Simulation summary

* CdAl4O7 [C2/c], uniaxial strain ∥ [100]: +2.4%: rSCAN average electron effective mass 0.42 m₀
* ZrWGe2 [Immm]: DFT-PBE crystal density 9.908 g cm⁻³, average distance from each atom to its closest neighbor 2.647 angstrom, cell length a 3.566 angstrom, length of lattice vector b 4.951 angstrom, lattice parameter c 7.981 angstrom, mean W-site bond distance (CN = 4) 2.618 angstrom
* LiAsF6 [R-3], +0.8% (0001) biaxial strain: PET-MAD-S 1.6 (machine-learned potential) cell volume per atom 11.7 Å³/atom
* B2O3 [R-3c], +1% (0001) biaxial strain: r²SCAN+rVV10 cell length a 4.403 angstrom, lattice parameter c 17.53 angstrom, crystal density 2.357 g cm⁻³, average distance from each atom to its closest neighbor 1.371 angstrom, shortest B–neighbor distance in the first coordination shell 1.371 angstrom, distance from boron to the furthest atom in its first coordination sphere 1.371 angstrom; vs expt.: unstrained B2O3 (amorphous): density = 1.8 g/cm³
* Na2PO8Cl [P3], uniaxial strain ∥ [0001]: +3%: MACE-MPA-0 (machine-learned potential) cell volume per atom 25.1 Å³/atom
* SnSi5Ge6 [C2]: HSE06@PBE computed Eg 1.01 eV
* ordered ZnTe0.75Se0.25 [P-43m]: LDA+U harmonic mean of the directional hole effective masses 0.187 m₀
* Ti3Co3SiGe2 [P-62m]: DFT-PBE total magnetic moment per atom 0.08 μB/atom
* PdNi [C2/m]: DFT-r2SCAN total magnetic moment per atom 0.56 μB/atom
* RbAuC2N2 [R-3], -0.8% (0001) biaxial strain: PET-OMat-S (machine-learned potential) strain-induced change in total energy 0.081 meV per atom, average in-plane stress (σxx + σyy)/2 (tensile > 0) -0.059 GPa
* Zn2GaSc3O8 [R-3m], in the Zn2GaAl3O8 lattice: DFT-PBEsol computed Eg 3.50 eV
* Co2AlBi [P21], uniaxial strain ∥ [010]: -1%: DFT-PBE cell length a 4.924 angstrom, length of lattice vector b 4.915 angstrom, lattice parameter c 5.003 angstrom, crystal density 9.708 g cm⁻³, average distance from each atom to its closest neighbor 2.480 angstrom, shortest Al–neighbor distance in the first coordination shell 2.407 angstrom
* ordered CGe0.6Si0.4 [Cm]: PET-MAD-S 1.6 (machine-learned potential) incompressibility 185 GPa
* HfTi2N3 [P-3m1]: SevenNet-l3i5 (machine-learned potential) incompressibility 267 GPa
* CsCl-type LaZn [Pm-3m], -1% biaxial strain in the (111) plane: PET-OMAD-S (machine-learned potential) cell volume per atom 24.5 Å³/atom; vs expt.: unstrained LaZn (Pm-3m): volume = 26.37 Å³/atom (diffraction)
* SiO2 [P41212], at 6 GPa: DFT-PBEsol crystal density 2.897 g cm⁻³, average distance from each atom to its closest neighbor 1.618 angstrom, minimum pair distance r_min around Si sites 1.618 angstrom; vs expt.: SiO2 (amorphous, fused quartz fiber) at ambient pressure: density = 2.2 g/cm³
* KNaH2Te2 [Pm], +1.2% uniaxial strain along [010]: HSE06@PBE computed smallest direct gap 2.891 eV
* LiCrS2 [C2/m]: DFT-PBEsol enthalpy of formation -1.03 eV per atom
* YCd3 [Fm-3m], at 1 GPa: DFT-r2SCAN cell volume per atom 22.3 Å³/atom; vs expt.: YCd3 (Fm-3m) at ambient pressure: volume = 25.45 Å³/atom (diffraction)
* AsSb3STe2Se3 [Cm]: PBE+D3(BJ) enthalpy of formation -0.14 eV per atom
* VMoSSeTe2 [P3m1], at 1.5 GPa: SCAN density of states within about 0.4 eV of the Fermi energy 0.205 states/eV per atom, spin polarization near the Fermi level -28.41 %, largest local spin magnetic moment μ_spin 0.981 Bohr magnetons
* B2NSb [C2/m]: rVV10 computed Eg 0.00 eV
* MnRuPtPd [Pmmm]: DFT-PBE (remark: not the ground state) total magnetic moment per atom 0.71 μB/atom
* Bi2InN3 [P-3m1]: PET-MAD-S 1.6 (machine-learned potential) lowest optical phonon frequency at Γ (imaginary shown as negative) -112.6 1/cm
* Zn2GeSiN4 [P21], +4.5% (100) biaxial strain: HSE06@PBE computed smallest direct gap 3.133 eV
* rock-salt PbTe [Fm-3m]: DFT-r2SCAN cell volume per atom 34.7 Å³/atom; vs expt.: volume = 33.36 Å³/atom (120 K, diffraction)
* Sb2SeTe2, sheet, +1% uniaxial strain along a shortest lattice vector, other dimensions held: MACE-MPA-0 (machine-learned potential) (remark: without LO-TO splitting) top zone-centre optical mode 186 1/cm
* Th2CoAu3 [P-6m2]: MACE-MPA-0 (machine-learned potential) cell volume per atom 22.2 Å³/atom
* rock-salt LaAs [Fm-3m]: RPBE cell volume per atom 30.5 Å³/atom; vs expt.: volume = 29.09 Å³/atom (diffraction)
* TiMo7 [Im-3m]: SevenNet-0 (machine-learned potential) enthalpy of formation -0.13 eV per atom
* NaMnO2 [P-1]: MACE-MPA-0+D3(BJ) (machine-learned potential) cell volume per atom 11.2 Å³/atom; vs expt.: NaMnO2 (C2/m): volume = 10.70 Å³/atom (diffraction)
* CaMgAsBr [Pmm2], in the CaMgAsI lattice: DFT-PBE (remark: doubtful: differences from other cells or methods may come from unequal k-meshes, smearings or other settings) mean clamped-ion dielectric constant 5.044, long-wavelength index of refraction (isotropic average) 2.246